rhombohedral indium monoselenide [R3m, rhombohedral], 2D sheet, thickness 1 layer by HSE06@PBE => theoretical electronic band gap 2.38 eV; vs lab value: InSe (R3m): band gap = 1.39 eV (nanostructure, 7 layers, 300 K, Photoluminescence)
monoclinic Cs₂F₂GaH₄Li [C2/m, monoclinic] by HSE06+D3(BJ) => theoretical electronic band gap 3.61 eV